Crystal & Functional & Volume per atom [Å³/atom] & measured \\
\hline
chiolite (Al3Na5F14) & SCAN & 11 & volume 11.63 Å³/atom (diffraction) \\